crystal & symmetry & case & experimental value & functional & computed widest gap near the Fermi level [eV] & computed gap between filled and empty levels [eV] \\
\hline
YSeO3F & P21/m & - & - & AM05 & 4.118 & 4.118 \\
AgC4NH3I & P-1 & neutral vacant C site (VC) (site 4 of 4), 60-atom simulation cell & undoped AgC4NH3I (P-1): optical gap 2.92 eV (powder, diffuse reflectance) & HSE06+D3(BJ) & 1.925 & 1.925 \\